[DFT (LDA)] trigonal Se in P3221, +2.4% biaxial strain in the (0001) plane: atomic volume = 23.9 Å³ per atom [measured: unstrained Se (P3121): volume = 27.26 Å³/atom (diffraction)]
[DFT-PBE] LiCuF2 in P4/mmm: mass density = 4.060 g cm⁻³, average nearest-neighbor distance = 2.056 Å, unit cell dimension a = 3.285 Å, cell parameter along the c axis = 4.111 Å, ⟨d_NN⟩ (F site, 6-fold coordination) = 2.234 Å
[DFT-PBEsol] cubic barium metatitanate in #221, under uniaxial strain of +0.5% in the [110] direction: strain energy = 0.228 meV atom⁻¹, applied uniaxial stress (σ > 0 for tension) = 1.454 GPa
[DFT-PBE] tetragonal ordered TlCl0.8I0.2 in #123: mass density = 6.042 g cm⁻³, average nearest-neighbor distance = 3.288 Å, unit cell dimension a = 9.352 Å, cell parameter along the c axis = 4.055 Å, average distance from the Tl site to its first coordination shell = 3.383 Å